Calculated properties

[GGA-PBEsol] GaN2Y (space group P3m1), +1.2% equibiaxial strain in (0001): lattice constant a = 3.562 Å, lattice constant c = 5.370 Å, density = 5.252 g/cm³, mean distance to the nearest neighbour = 2.025 Å, shortest distance from Y to its first shell of neighbours = 2.162 Å, longest distance from Y to its first shell of neighbours = 2.313 Å
[LDA] rocksalt NZr, 10 GPa: bulk modulus = 326 GPa [experiment: NZr (Fm-3m) at ambient pressure: bulk modulus = 216 GPa (single crystal, from measured single-crystal elastic constants)]
[LDA] C5Mo2TaW2 (space group P-6m2), P-6m2 ordering, 13% unlike pairs: density of states within about 0.4 eV of the Fermi level = 0.295 states/eV per atom
[SevenNet-0 (machine-learned potential)] Ta2W2CN3 (space group Imm2), -1.2% uniaxial strain along [100]: energy relative to the unstrained cell = 1.785 meV/atom, uniaxial stress, positive in tension = -4.431 GPa
[LAK] half-Heusler NiSiTi: formation energy = -0.68 eV per atom
[MACE-MPA-0+D3(BJ) (machine-learned potential)] BiInSe8Ta2 (space group P2): lowest optical phonon at the zone centre (negative if imaginary) = -26.36 cm⁻¹
[GFN1-xTB (tight binding)] MoNi6Si6 (space group P6/mmm), +2.4% equibiaxial strain in (0001): energy relative to the unstrained cell = 5.478 meV/atom, mean in-plane stress, positive in tension = 2.376 GPa
[GW (G0W0@PBE)] Al2LaO6Y (space group P-3m1): theoretical smallest direct gap = 5.506 eV
[rVV10] Bi3GeSbTe7 (space group P3m1), (0001)-plane biaxial strain: -2.25%, cell clamped out of plane: hole mass (harmonic mean over directions) = 0.061 m_e, energy relative to the unstrained cell = 10.33 meV/atom, mean in-plane stress, positive in tension = -2.253 GPa
[GGA-PBE] CHfNW (space group P3m1): volume = 11.3 Å³ per atom
[r²SCAN] InLiOTe (space group Pmm2), -0.8% equibiaxial strain in (001): density of states within about 0.2 eV of the Fermi level = 0.203 states/eV per atom, mean Fermi velocity = 4.784 10⁵ m/s
[rev-vdW-DF2] S8Sn3Ti (space group Pm) (remark: doubtful): density of states within about 0.4 eV of the Fermi level = 0.135 states/eV per atom
[PBE+D3(BJ)] epsilon-InSe (space group P-6m2), -1.6% biaxial strain in the (0001) plane: lowest optical phonon at the zone centre (negative if imaginary) = 17.23 cm⁻¹
[PET-MAD-S 1.6 (machine-learned potential)] LiInO2 (space group I41/amd), +3.6% biaxial strain in the (001) plane: volume = 11.1 Å³ per atom
[GW (G0W0@PBE)] zinc-blende SiGe (space group F-43m): theoretical smallest direct gap = 2.488 eV
[MACE-MPA-0+D3(BJ) (machine-learned potential)] Hf2KO6Y (space group Amm2): volume = 13.8 Å³ per atom
[GGA-PBEsol] ordered In0.5Al0.5Sb (space group F-43m): volume = 31.8 Å³ per atom
[GGA-PBEsol] L12 Al3Zr (space group Pm-3m): volume = 16.9 Å³ per atom [experiment: Al3Zr (I4/mmm): volume = 17.28 Å³/atom (diffraction)]
[WC] Nb8C3N5 (space group Pmmm): density of states within about 0.4 eV of the Fermi level = 0.421 states/eV per atom
[GGA-PBE] ordered Ba0.5Ca0.5Si2 (space group P-3m1): density of states within about 0.2 eV of the Fermi level = 0.251 states/eV per atom, shear modulus (Hill average) = 34.63 GPa, Young's modulus (Hill average) = 85.97 GPa, elastic constant C11 = 124.7 GPa, elastic constant C12 = 46.34 GPa, elastic constant C13 = 28.90 GPa
[r²SCAN] BiFeO3 (space group P4mm) (remark: not the ground state; doubtful: it includes the strain energy of another functional's geometry): formation energy = -1.47 eV per atom
[GGA-PBEsol] Al6As5P (space group P3m1): theoretical smallest direct gap = 1.921 eV
[GGA-PBE] alpha-Ge, 3 GPa: volume = 22.8 Å³ per atom [experiment: Ge (Fd-3m) at ambient pressure: volume = 22.63 Å³/atom (298 K, diffraction)]
[PET-OMat-S (machine-learned potential)] CNNb2 (space group Imma), ε = +1% along [100], all other strain components zero: energy relative to the unstrained cell = 2.026 meV/atom, uniaxial stress, positive in tension = 5.584 GPa
[r²SCAN] wurtzite InSb (space group P63mc), +1.5% uniaxial strain along [1-100], other dimensions held: lowest optical phonon at the zone centre (negative if imaginary) = 32.53 cm⁻¹
[GGA-PBEsol] Pt2Se3Zn (space group P-3m1): density of states within about 0.4 eV of the Fermi level = 0.156 states/eV per atom
[HSEsol] wurtzite AlN: theoretical smallest direct gap = 5.517 eV [experiment: band gap = 6.2 eV (2H, direct)]
[r²SCAN] GeHfO7Sc2 (space group Cm): density = 5.059 g/cm³, mean distance to the nearest neighbour = 1.876 Å, lattice constant b = 8.789 Å, lattice constant c = 5.233 Å, β of the conventional cell = 101.7 °, mean distance from the Hf site to its 4 nearest neighbours = 1.955 Å
[GLLB-SC] MgPbS2 (space group Pmmn), -1% uniaxial strain along [100]: theoretical smallest direct gap = 2.485 eV
[HSE06@PBE] BiSb5Se9, ultrathin sheet, uniaxial strain of +2.4% in the sheet plane, transverse to the shortest primitive vector: theoretical smallest direct gap = 1.224 eV
[WC] β-quartz O2Si, +2.4% equibiaxial strain in (10-10): theoretical smallest direct gap = 5.915 eV [experiment: unstrained O2Si (P42/mnm): optical gap = 8.75 eV (single crystal, 290 K, optical absorption threshold)]
[GGA-PBE] Al2As3Ga3N2 (space group R3m): formation energy = -0.20 eV per atom